DFT results

When Ni3V2O8 (Cmce) is measured, the bulk modulus is 139 GPa (orthorhombic kagome staircase, 298 K, third-order Birch-Murnaghan fit, synchrotron X-ray diffraction).
Q: What does BEEF-vdW give for orthorhombic nickel orthovanadate (Cmce)?
A: The bulk modulus is 121 GPa.

Measurements on MnWO4 (P2/c) find a bulk modulus of 131 GPa (single crystal, high-pressure single-crystal diffraction of Macavei and Schulz).
Q: What does revPBE, under hydrostatic pressure give for MnWO4 (P2/c)?
A: The bulk modulus is 97 GPa.